Formula  Symmetry  System  Method  Remark  Atomic volume [Å^3/atom]  expt.
Cu3SSe2  P3m1, trigonal  -  PBE  -  19.2  -
WMoS2Se2  Pm, monoclinic  (001) biaxial strain, ε = -1.5%  PBE+D3(BJ)  -  18.2  -
ordered In0.5Al0.5P  P-4m2, tetragonal  -3% [001] uniaxial strain  PBEsol  -  22.5  -
Mg2TiGeO6  R3  -  PBE  -  10.5  -
ditantalum pentoxide  I4/mmm, tetragonal  -  PBE  -  18.8  Ta2O5 (Pmmm): volume = 12.73 Å³/atom (diffraction)
Cu2HfVO4  P4/mmm, tetragonal  -  PET-OMat-S (machine-learned potential)  -  10.6  -
thallium lead triiodide  Pm-3m, cubic  -  r²SCAN  -  49.6  TlPbI3 (Cmcm): volume = 40.81 Å³/atom (diffraction)
PbZnSe2  R-3m, rhombohedral  (0001) biaxial strain, ε = -1.2%  SevenNet-l3i5 (machine-learned potential)  -  23.9  -
ThOs2Si2  I4/mmm, tetragonal  -  PBEsol  -  17.1  -
Cu7Zn  P2/m, monoclinic  (001) biaxial strain, ε = +1.6%  PBE  -  12.5  -
tetragonal lead(II) titanate  P4mm, tetragonal  -  PET-OMAD-S (machine-learned potential)  doubtful: it relaxed to a cell whose proportions differ from the given one's by over 8%  12.6  volume = 12.66 Å³/atom (90 K, diffraction)
orthorhombic perovskite sodium trifluorozincate  -  (001) biaxial strain, ε = -1.5%  CHGNet 0.3.0 (machine-learned potential)  -  12.1  unstrained NaZnF3 (Pnma): volume = 11.72 Å³/atom (293 K, diffraction)